Calculated properties

crystal  symmetry  case  theory  calculated band gap E_g [eV]  lab value
WTe2  R3m, No. 160  -  B3PW91  1.81  WTe2 (Pmn21): band gap = 0.07 eV (nanostructure, 1 layer, micro-focus laser ARPES at 30-40 K)
TlIn3H4O4  P1, No. 1  -  GGA-PBEsol  0.17  -
Al2S3  R-3, No. 148  -  HSE12+SOC  3.52  Al2S3 (wurtzite): band gap = 4.1 eV (298 K)
Ca2In2Se5  P-3m1, No. 164  -  evGW@r2SCAN  1.65  -
ordered Na0.5Li0.5AuF4  C2/m, No. 12  +1.2% biaxial strain parallel to (001)  vdW-DF-cx  2.33  -
half-Heusler HfPtGe  F-43m, No. 216  +1.6% biaxial strain parallel to (111)  GGA-PBEsol  0.93  -
ZrCrAu8  P4/m, No. 83  -  PBEsol+DMFT  0.00  -
NaLuO2  R3m, No. 160  -  HSE  5.14  -
C5P4  R3c, No. 161  -  rVV10  2.36  -
rhombohedral BiFeO3  -  under uniaxial strain of -1.5% in the [0001] direction  mBJ  2.37  -
ZrSn3S3Se5  P3m1, No. 156  -  rSCAN  0.85  -
ordered Cs0.5Rb0.5NaZr0.5Ti0.5O3  Amm2, No. 38  -  PBE0-1/3+SOC  6.87  -
CsAuZnTe2  Cmme  -  GGA-PBEsol  1.21  -
Y2ZnIn  P4/mmm, No. 123  under uniaxial strain of +2.4% in the [001] direction  HSE  0.00  -
zinc-blende BeTe  -  under uniaxial strain of +0.75% in the [001] direction  TM  1.90  unstrained BeTe (F-43m): band gap = 2.8 eV (indirect)
In2NP  R3m, No. 160  -  HSE03  0.00  -